Computed values

PBEsol gives the scandium yttrium nitride ScYN$_2$ (P4/mmm) (lattice parameters set to ScInN$_2$ values) an elastic stiffness coefficient c$_{44}$ of 144.8 GPa.

EAM (force field) predicts that intermetallic CoAlNi (P3m1) (remark: doubtful: it relaxed to a cell whose proportions differ from the given one's by over 8%) has an elastic stiffness coefficient c$_{44}$ of 30.61 GPa, a frequency of the highest optical mode at Γ in the computed cell of 310.1 cm^-1, a Poisson's ratio (Voigt–Reuss–Hill average) of 0.316, a v$_L$ (polycrystal) of 4.656 km/s, a v$_t$ (polycrystal) of 2.414 km/s and a Debye characteristic temperature from elastic data of 345.7 K.

PET-OMat-S+D3(BJ) (machine-learned potential) gives ordered Cd$_{0.5}$Zn$_{0.5}$Se (P3m1) an elastic stiffness coefficient c$_{44}$ of 16.07 GPa, a Poisson's ratio (Voigt–Reuss–Hill average) of 0.347, a v$_L$ (polycrystal) of 3.817 km/s, a v$_t$ (polycrystal) of 1.847 km/s and a Debye characteristic temperature from elastic data of 209.6 K.

MACE-MPA-0 (machine-learned potential) predicts that trigonal HfZrSnO6 (P3m1) has an elastic stiffness coefficient c$_{44}$ of 167.1 GPa.

PET-OMat-S (machine-learned potential) predicts that the ruthenium cobalt nickel silicide RuCo$_2$Ni$_2$Si$_{10}$ (R3m) has an elastic stiffness coefficient c$_{44}$ of 49.11 GPa, a Poisson's ratio (Voigt–Reuss–Hill average) of 0.361, a v$_L$ (polycrystal) of 6.445 km/s, a v$_t$ (polycrystal) of 3.003 km/s and a Debye characteristic temperature from elastic data of 423.1 K.

PET-OMAD-S (machine-learned potential) predicts that the tin cadmium sulfide SnCd$_2$S$_3$ (I4/mmm) has an elastic stiffness coefficient c$_{44}$ of 23.37 GPa.

PET-MAD-S 1.6+D3(BJ) (machine-learned potential) gives the magnesium tungsten oxide Mg$_3$WO$_6$ (R$\bar{3}$) an elastic stiffness coefficient c$_{44}$ of 80.46 GPa, a Poisson's ratio (Voigt–Reuss–Hill average) of 0.286, a v$_L$ (polycrystal) of 6.673 km/s, a v$_t$ (polycrystal) of 3.651 km/s and a Debye characteristic temperature from elastic data of 549.2 K.

SevenNet-0 (machine-learned potential) gives the barium calcium niobium oxide BaCaNb$_2$O$_6$ (P4/mmm) an elastic stiffness coefficient c$_{44}$ of 39.49 GPa.

GFN1-xTB (tight binding) predicts that ordered CoGe$_{0.125}$Si$_{0.875}$ (R3) has an elastic stiffness coefficient c$_{44}$ of 81.56 GPa, a Poisson's ratio (Voigt–Reuss–Hill average) of 0.328, a v$_L$ (polycrystal) of 6.598 km/s, a v$_t$ (polycrystal) of 3.338 km/s and a Debye characteristic temperature from elastic data of 492.9 K.

PET-OMAD-S (machine-learned potential) predicts that the indium aluminum arsenide InAl$_2$As$_3$ (P3m1) has an elastic stiffness coefficient c$_{44}$ of 26.48 GPa, a Poisson's ratio (Voigt–Reuss–Hill average) of 0.288, an estimated Vickers hardness (empirical correlation) of 4.617 GPa, a v$_L$ (polycrystal) of 4.819 km/s, a v$_t$ (polycrystal) of 2.628 km/s and a Debye characteristic temperature from elastic data of 300.1 K.

PET-OMat-S (machine-learned potential) predicts that the lithium iron telluride Li$_2$FeTe$_2$ (P$\bar{4}$m2) (remark: not the ground state) has an elastic stiffness coefficient c$_{44}$ of 8.95 GPa, a Poisson's ratio (Voigt–Reuss–Hill average) of 0.296, a v$_L$ (polycrystal) of 3.100 km/s, a v$_t$ (polycrystal) of 1.667 km/s and a Debye characteristic temperature from elastic data of 187.4 K.

SevenNet-0+D3(BJ) (machine-learned potential) gives VCr2AlO6 (R3) (remark: not the ground state) an elastic stiffness coefficient c$_{44}$ of 63.48 GPa.

PET-OMat-S+D3(BJ) (machine-learned potential) predicts that BiSbSTe$_2$ (R3m) has an elastic stiffness coefficient c$_{44}$ of 20.86 GPa and a Poisson's ratio (Voigt–Reuss–Hill average) of 0.312.

SevenNet-l3i5 (machine-learned potential) gives intermetallic TiMo$_2$AlCo$_8$ (P3m1) an elastic stiffness coefficient c$_{44}$ of 43.58 GPa.

PET-OMat-S (machine-learned potential) gives Cs2AuInI6 (P4/mmm) an elastic stiffness coefficient c$_{44}$ of 5.82 GPa.

Measurements on WP (Pnma) find a Debye temperature of 472 K (single crystal, calorimetric, low-temperature specific heat). PET-OMAD-S (machine-learned potential) gives the tungsten phosphide WP (P$\bar{6}$m2) an elastic stiffness coefficient c$_{44}$ of 188.9 GPa, a Poisson's ratio (Voigt–Reuss–Hill average) of 0.283, a v$_L$ (polycrystal) of 5.722 km/s, a v$_t$ (polycrystal) of 3.149 km/s and a Debye characteristic temperature from elastic data of 431.1 K.

In experiments on HfN (Fm-3m), the C44 is 150 GPa (rock salt), the Poisson's ratio is 0.28 (sound velocity) and the Debye temperature is 421 K (B1, calorimetric, computed per mole of metal atoms, not per mole of all atoms, low-temperature specific heat). RPBE predicts that rocksalt HfN (Fm$\bar{3}$m) has an elastic stiffness coefficient c$_{44}$ of 114.9 GPa, a Poisson's ratio (Voigt–Reuss–Hill average) of 0.257, a v$_L$ (polycrystal) of 5.851 km/s, a v$_t$ (polycrystal) of 3.347 km/s and a Debye characteristic temperature from elastic data of 484.0 K.

MACE-MPA-0 (machine-learned potential) gives the niobium zirconium nitride Nb$_3$Zr$_2$N$_5$ (R$\bar{3}$m) an elastic stiffness coefficient c$_{44}$ of 143.2 GPa, a Poisson's ratio (Voigt–Reuss–Hill average) of 0.366, a v$_L$ (polycrystal) of 7.308 km/s, a v$_t$ (polycrystal) of 3.362 km/s and a Debye characteristic temperature from elastic data of 499.9 K.

When AgMg (Pm-3m) is measured, the C44 is 47.55 GPa (single crystal, 300 K, ultrasonic pulse-echo). PBEsol predicts that beta′-AgMg has an elastic stiffness coefficient c$_{44}$ of 56.43 GPa, a Poisson's ratio (Voigt–Reuss–Hill average) of 0.318, a v$_L$ (polycrystal) of 4.289 km/s, a v$_t$ (polycrystal) of 2.216 km/s and a Debye characteristic temperature from elastic data of 283.7 K.

MACE-MPA-0 (machine-learned potential) gives CrHf$_3$C$_2$N$_2$ (P4mm) an elastic stiffness coefficient c$_{44}$ of 113.4 GPa.

PBEsol predicts that Ga$_6$PAs$_2$Sb$_3$ (P3m1) has an elastic stiffness coefficient c$_{44}$ of 31.83 GPa, a Poisson's ratio (Voigt–Reuss–Hill average) of 0.249, an estimated Vickers hardness (empirical correlation) of 5.473 GPa, a v$_L$ (polycrystal) of 4.518 km/s, a v$_t$ (polycrystal) of 2.612 km/s and a Debye characteristic temperature from elastic data of 294.8 K.

EAM (force field) predicts that intermetallic MoTaW$_2$ (P4/mmm) has an elastic stiffness coefficient c$_{44}$ of 128.2 GPa, a Poisson's ratio (Voigt–Reuss–Hill average) of 0.299, a v$_L$ (polycrystal) of 5.109 km/s, a v$_t$ (polycrystal) of 2.734 km/s and a Debye characteristic temperature from elastic data of 358.7 K.

SevenNet-l3i5 (machine-learned potential) predicts that the magnesium zinc hafnium oxide MgZnHf$_2$O$_6$ (R3) has an elastic stiffness coefficient c$_{44}$ of 35.21 GPa, a Poisson's ratio (Voigt–Reuss–Hill average) of 0.347, a v$_L$ (polycrystal) of 5.200 km/s, a v$_t$ (polycrystal) of 2.518 km/s and a Debye characteristic temperature from elastic data of 369.7 K.

PET-OMat-S (machine-learned potential) gives intermetallic WAl$_2$NbCo$_8$ (P3m1) an elastic stiffness coefficient c$_{44}$ of 35.05 GPa.

MACE-MPA-0 (machine-learned potential) predicts that VCo4Si10 (I4/mmm) has an elastic stiffness coefficient c$_{44}$ of 94.83 GPa.

MACE-MPA-0 (machine-learned potential) gives the potassium cerium cobalt oxide KCeCo$_2$O$_6$ (P4/mmm) an elastic stiffness coefficient c$_{44}$ of 86.58 GPa, a Poisson's ratio (Voigt–Reuss–Hill average) of 0.309, a v$_L$ (polycrystal) of 6.214 km/s, a v$_t$ (polycrystal) of 3.266 km/s and a Debye characteristic temperature from elastic data of 485.6 K.

PET-OMat-S (machine-learned potential) predicts that intermetallic Li$_4$Sr (P6$_3$/mmc) has an elastic stiffness coefficient c$_{44}$ of 5.13 GPa.

In experiments on PbCsCl3 (Pm-3m), the C44 is 5.04 GPa (by ultrasound), the Poisson's ratio is 0.373 (cubic perovskite, single crystal, 323 K, isotropic Hill average from single-crystal elastic constants, ultrasonic pulse), the longitudinal speed of sound is 2.594 km/s (cubic perovskite, single crystal, 323 K, isotropic Hill average from single-crystal elastic constants, ultrasonic pulse), the transverse speed of sound is 1.166 km/s (cubic perovskite, 323 K, isotropic Hill average from single-crystal constants, pulse ultrasonic elastic constants) and the Debye temperature is 119 K (cubic perovskite, single crystal, 323 K, from elastic constants, isotropic Hill average from single-crystal elastic constants, ultrasonic pulse). LDA predicts that cubic PbCsCl$_3$ (Pm$\bar{3}$m) has an elastic stiffness coefficient c$_{44}$ of 4.33 GPa, a Poisson's ratio (Voigt–Reuss–Hill average) of 0.338, a v$_L$ (polycrystal) of 3.156 km/s, a v$_t$ (polycrystal) of 1.563 km/s and a Debye characteristic temperature from elastic data of 162.2 K.

PET-MAD-S 1.6+D3(BJ) (machine-learned potential) gives Sb$_2$Te$_3$ (R$\bar{3}$m) an elastic stiffness coefficient c$_{44}$ of 21.26 GPa.

MACE-MPA-0 (machine-learned potential) predicts that Ca$_4$AsBiO (I4mm) has an elastic stiffness coefficient c$_{44}$ of 28.85 GPa.

LDA predicts that Ge2SeTe (P4/mmm) (at 1.5 GPa) has an elastic stiffness coefficient c$_{44}$ of 29.94 GPa, a Poisson's ratio (Voigt–Reuss–Hill average) of 0.208, a v$_L$ (polycrystal) of 4.584 km/s, a v$_t$ (polycrystal) of 2.783 km/s and a Debye characteristic temperature from elastic data of 322.7 K.

SevenNet-l3i5 (machine-learned potential) predicts that the calcium zinc oxide Ca$_3$ZnO$_4$ (P4/mmm) has an elastic stiffness coefficient c$_{44}$ of 68.80 GPa, a Poisson's ratio (Voigt–Reuss–Hill average) of 0.243, a v$_L$ (polycrystal) of 7.130 km/s, a v$_t$ (polycrystal) of 4.154 km/s and a Debye characteristic temperature from elastic data of 580.4 K.